Simulation summary

r²SCAN+rVV10 run on LuHSe (space group P-6m2) finished: magnetic moment = 0.00 Bohr magnetons per atom
DFT-r2SCAN run on Li2MgGeO4 (space group Pnma) finished: D_calc = 3.35 g/cm3, formation energy ΔEcp relative to the most competing phases = -13 meV atom⁻¹, cohesive energy (E_coh) = 4.87 eV atom⁻¹
DFT-r2SCAN run on La2CoGe (space group Pmmn) finished: largest local moment = 1.68 Bohr magnetons, magnetic polarization J = 0.00 T, spin polarization ratio at the Fermi energy (absolute value) = 0.0 %, energy of the lowest non-ferromagnetic order relative to the ferromagnetic state = -21 meV per magnetic atom
DFT-PBE run on ordered Ba0.5Ca0.5Sn (space group Pmmn), (001) surface finished: surface formation energy = 0.24 J/m²
rev-vdW-DF2 run on PdAu2TiO6 (space group P-1) finished: E_f = -1.04 eV atom⁻¹
r²SCAN with spin-orbit coupling run on BiCdO2I (space group Amm2) finished: Eg (r2SCAN+SOC) = 1.90 eV [experiment: BiCdO2I (alloy, I4/mmm): band gap 2.52 eV (nanostructure, optical absorption edge)]
DFT-r2SCAN run on BaNi3ZnGa (space group P-6m2) finished: average volume per atom = 16.3 Å^3/atom
DFT-PBE run on Ac2Ir5B4 (space group Fmmm), (010) surface, another cut finished: surface formation energy = 1.52 J/m²
r²SCAN+rVV10 run on TiPd (space group P4/mmm), (110) surface finished: surface formation energy = 2.20 J/m²
DFT-r2SCAN run on LiI·H2O (space group Cmcm) finished: hole self-trapping energy = 0.63 eV, single-particle level of the hole polaron measured from the VBM = 1.81 eV
r²SCAN run on c-GaN:Mg ([Mg] = 10^16 cm⁻³, growth temperature 950 °C, anion share 0.7) finished: acceptor ionisation energy = 0.127 eV
DFT-r2SCAN run on TiMo2AlC2 (space group P63/mmc) finished: E_f = -0.52 eV atom⁻¹
r²SCAN+U run on NaNi3O6 (space group Cmcm) (remark: the magnetic order is undecided) finished: largest local moment = 0.93 Bohr magnetons, magnetic polarization J = 0.00 T, energy of the lowest non-ferromagnetic order relative to the ferromagnetic state = 0.0 meV per magnetic atom
DFT-r2SCAN run on MgRhAu (space group P4/nmm), (001) surface finished: workfunction = 4.61 eV
r²SCAN+rVV10 run on K2Zn3O4 (space group C2/c) finished: average volume per atom = 14.2 Å^3/atom
DD-RSH-CAM with spin-orbit coupling run on CsTlF2 (space group P21/m) finished: calculated DD-RSH-CAM direct–fundamental gap difference Eg,dir − Eg = 0.30 eV
r²SCAN+rVV10 run on ZrPt (space group Pmma) finished: D_calc = 13.21 g/cm3, formation energy ΔEcp relative to the most competing phases = 146 meV atom⁻¹, cohesive energy (E_coh) = 7.09 eV atom⁻¹, density of states at the Fermi level = 0.71 per eV per atom
r²SCAN+rVV10 run on SrLaNi4 (space group F-43m) finished: D_calc = 7.94 g/cm3, formation energy ΔEcp relative to the most competing phases = 116 meV atom⁻¹, cohesive energy (E_coh) = 4.39 eV atom⁻¹, density of states at the Fermi level = 0.84 per eV per atom
DFT-r2SCAN run on Ba3Cu6Sn2Sb4 (space group I4/mmm), (001) surface, same facet, different termination finished: surface formation energy = 0.78 J/m²
DFT-PBE run on H3CO–Si–S–Si(O)–OH surface dimer under +0.5% strain finished: energy cost of strain and steric crowding = 0.93 eV per dimer, IE = 4.08 eV
DFT-r2SCAN run on ErCu2Ga2 (space group I4/mmm) finished: average volume per atom = 16.6 Å^3/atom
DFT-r2SCAN run on Co2Rh4AsP2 (space group I4mm) finished: D_calc = 9.10 g/cm3, formation energy ΔEcp relative to the most competing phases = 76 meV atom⁻¹, cohesive energy (E_coh) = 5.09 eV atom⁻¹, density of states at the Fermi level = 0.37 per eV per atom
LDA (charged gate) run on 3% tensile-strained H–Ge2Si2–CN with a sheet hole concentration of 1.45×10¹³ cm⁻² finished: Stark shift of the band gap = 19 meV
r²SCAN+rVV10 run on Li2CN2 (space group I4/mmm), (101) surface finished: surface formation energy = 0.44 J/m²